Task: estimate the SCAN result for Mg4 Se5 Zn1 (R3m) (remark: doubtful: it includes the strain energy of another functional's geometry).
Answer: formation energy per atom -1.30 eV per atom

Task: estimate the DFT-HSE06 result for Cd1 Pt4 Sc1 (F-43m).
Answer: calculated band-gap energy 0.00 eV

Task: estimate the PBE0 result for BaAu2O4 (I41/a) (+1.2% uniaxial strain along [001]).
Answer: calculated smallest direct gap 3.779 eV

Q: What does DFT-r2SCAN give for N4 Nb1 Sc3 (Cmmm)?
A: The a is 6.333 angstrom, the lattice constant b is 8.905 angstrom, the lattice constant c is 3.139 angstrom, the mass per unit volume is 5.325 g/cm^3 and the ⟨dNN⟩ is 2.211 angstrom.

Task: estimate the DFT-PBEsol result for Na2CdSnO4 (I-4).
Answer: formation energy per atom -1.47 eV per atom

Task: estimate the HSEsol result for Al2 Pt1 Sr1 Zn1 (I4mm) (remark: without LO-TO splitting).
Answer: maximum zone-center phonon frequency (no LO-TO splitting) 305 cm⁻¹

Task: estimate the r²SCAN+D3(BJ) result for Rh1 Y1 (P63/mmc).
Answer: DOS within ~0.2 eV of EF 0.416 states/eV per atom and average vF 4.618 10⁵ m/s

Q: What does r²SCAN+D4 give for Ba2 F2 O1 Se2 Zn2 (I4/mmm)?
A: The calculated smallest direct gap is 2.341 eV.

Task: estimate the DFT-r2SCAN result for Cu1 Mg5 Y1 (P4/mmm).
Answer: DOS within ~0.2 eV of EF 0.568 states/eV per atom

Task: estimate the DFT-HSE06 result for Al1 Ga1 Sb2 (R3m).
Answer: calculated band-gap energy 1.18 eV

Task: estimate the r²SCAN+D3(BJ) result for V2Se (P4/nmm) (remark: without LO-TO splitting).
Answer: maximum zone-center phonon frequency (no LO-TO splitting) 335 cm⁻¹

Q: What does DFT-PBEsol give for Hf1 N2 V1 Zr1 (R3m) (on the lattice of HfZrNbN2)?
A: The DOS within ~0.2 eV of EF is 0.518 states/eV per atom, the unscreened plasma energy averaged over polarisation directions is 3.958 eV, the intraband plasma frequency ωp (E ∥ ab) is 3.263 eV, the free-carrier plasma energy in the c direction is 5.069 eV, the directionally averaged resistivity–mean free path product is 13.63 10⁻¹⁶ Ω m² and the ρλ figure of merit for basal-plane transport is 18.36 10⁻¹⁶ Ω m².

Task: estimate the DFT (LDA) result for Au2 P1 Se4 (I-42m).
Answer: calculated band-gap energy 0.00 eV

Task: estimate the HISS result for Cu2 Ir1 (P-3m1).
Answer: DOS within ~0.2 eV of EF 0.500 states/eV per atom and average vF 5.409 10⁵ m/s

Task: estimate the HLE16 result for CaSiTeO6 (P-6c2).
Answer: average high-frequency dielectric constant 3.045, polarization-averaged long-wavelength refractive index 1.745 and refractive index difference ne − no -0.185

Task: estimate the DFT-PBEsol result for Al3 Ni1 Ru2 (P4/mmm).
Answer: lowest zone-center optical phonon frequency (negative if imaginary) 125.6 cm⁻¹

Q: What does DFT-r2SCAN give for Mg1 Mn1 Pt2 (Pmmm)?
A: The atomic volume is 15.2 Å³ per atom.

Q: What does PBEsol+DMFT give for CsCl-type FeSi (at 12 GPa)?
A: The maximum long-time d-shell magnetic moment in the paramagnetic phase is 0.107 Bohr magnetons, the maximum short-time (τ = 0) d-shell moment is 1.531 Bohr magnetons and the m*/m_band is 1.284.

Q: What does DFT-HSE06 give for Ga1 O4 Sb1 (P2/c)?
A: The calculated smallest direct gap is 3.450 eV.

Q: What does HISS give for As2 Ca2 Ga1 In1 (P4mm) (at 3 GPa)?
A: The calculated band-gap energy is 0.00 eV.

Task: estimate the r²SCAN+rVV10 result for Ag2 Cu1 Fe1 (P4/mmm).
Answer: atomic volume 14.5 Å³ per atom

Q: What does DFT-PBEsol give for Mg1 Sr2 Zn1 (P4/mmm)?
A: The atomic volume is 31.5 Å³ per atom.

Task: estimate the optB86b-vdW result for Au2 Nb1 (P6/mmm) (remark: without LO-TO splitting).
Answer: maximum zone-center phonon frequency (no LO-TO splitting) 173 cm⁻¹

Q: What does DFT-PBEsol give for KCdYF6 (P312)?
A: The atomic volume is 18.5 Å³ per atom.

As measured, LaNbO4 (monoclinic fergusonite, C2/c) has a highest zone-centre phonon of 803.4 cm⁻¹ (powder, 300 K, Raman spectroscopy).
Task: estimate the DFT-PBEsol result for LaNbO4 (P2/c) (remark: without LO-TO splitting).
Answer: maximum zone-center phonon frequency (no LO-TO splitting) 773 cm⁻¹

Q: What does DFT-r2SCAN give for Ag4 Al3 Ga1 Sc4 (Imm2)?
A: The mass per unit volume is 5.642 g/cm^3, the ⟨dNN⟩ is 2.736 angstrom, the a is 4.499 angstrom, the lattice constant b is 12.81 angstrom, the lattice constant c is 7.784 angstrom and the average distance from Ga to its 3 nearest neighbors is 2.606 angstrom.

Q: What does DFT-PBEsol give for C4 Hf3 Ta1 (Cmmm)?
A: The atomic volume is 11.8 Å³ per atom.

Task: estimate the DFT-PBEsol result for Bi1 Br2 I4 K2 Tl1 (P1).
Answer: calculated band-gap energy 1.89 eV

Task: estimate the DFT-PBEsol result for Mn3 Pb1 (P63/mmc).
Answer: formation energy per atom 0.42 eV per atom

Q: What does DFT-PBEsol give for Co3 Fe1 (R-3m) (remark: without LO-TO splitting)?
A: The maximum zone-center phonon frequency (no LO-TO splitting) is 298 cm⁻¹.

Q: What does DFT (LDA) give for filled β-cristobalite-type CsTaN2?
A: The effective mass of electrons is 0.36 mₑ.

Task: estimate the MACE-MPA-0 (machine-learned potential) result for Ag2 Cr1 S4 Ti1 (P2/m).
Answer: lowest zone-center optical phonon frequency (negative if imaginary) -56.02 cm⁻¹